Simulation summary

formula & space group & theory & formation energy per atom [eV atom⁻¹] & lab value \\
\hline
Mg3(BO3)(OH)2F & P21/m & r2SCAN+rVV10 & -2.63 & - \\
Fe2Si & P-3m1 & r2SCAN & -0.21 & Fe2Si (phase not stated): formation enthalpy = -77.9 kJ/mol \\
Ca4P6O19 & P-1, #2 & r2SCAN & -2.83 & - \\
ZrTiB4 & P6/mmm & r2SCAN & -1.07 & - \\
U2AsN2 & P-3m1, #164 & r2SCAN & -1.57 & - \\
B1 lead telluride & - & rev-vdW-DF2 & -0.39 & formation enthalpy = -70.6 kJ/mol (at 298 K) \\
Ni3O4 & Cmmm, #65 & r2SCAN+U & -1.06 & - \\
CsScSe2O8 & P-3, #147 & r2SCAN+rVV10 & -1.70 & - \\
Nb3Hf & Fm-3m, #225 & r2SCAN & 0.08 & - \\
Ca5Si3F & I4/mcm & r2SCAN & -1.18 & - \\
In2GeTe & I-42d, #122 & r2SCAN+rVV10 & -0.21 & - \\
beta-gadolinium dihydride & - & r2SCAN & -0.74 & formation enthalpy = -46.9 kcal/mol (from dissociation pressures) \\
CoAs2O6 & P-31m, #162 & r2SCAN+U+rVV10 & -1.44 & - \\
Ir7Mo & Fm-3m, #225 & r2SCAN & -0.14 & - \\
Fe2Mn3Ge3 & P63/mcm, #193 & r2SCAN & -0.14 & - \\
Zr3Hf & P63/mmc, #194 & r2SCAN & 0.01 & - \\
HfVF6 & Fm-3m & r2SCAN & -3.72 & - \\
beta-lithium orthovanadate & - & r2SCAN & -2.55 & - \\
GaBaGe & P63/mmc, #194 & r2SCAN & -0.65 & - \\
gadolinium niobate (GdNbO4) & C2/c, #15 & r2SCAN & -3.41 & - \\
Dy3GaS6 & Cmc21 & r2SCAN+rVV10 & -2.04 & - \\
corundum-type indium oxide & - & r2SCAN & -1.83 & formation enthalpy = -925.92 kJ/mol (α, 298 K) \\
BaTe4O9 & C2/c, #15 & r2SCAN & -1.46 & - \\
TiTaSi & Fmmm & r2SCAN & -0.69 & - \\
BiCoTi & F-43m, #216 & PBEsol & -0.35 & - \\
YAsSe & P4/nmm, #129 & r2SCAN+rVV10 & -1.67 & - \\
FeW2B2 & Immm, #71 & r2SCAN & -0.36 & - \\
FeSbO2F2 & C2/c & r2SCAN+U & -2.08 & - \\
TaTi5N6 & P63/mmc, #194 & r2SCAN & -1.83 & - \\
NaAlS2 & I-42d & r2SCAN+rVV10 & -1.41 & - \\
GaNi6Si & P4/mmm, #123 & r2SCAN & -0.36 & - \\
SnGa2Te & I-42d, #122 & r2SCAN & -0.19 & - \\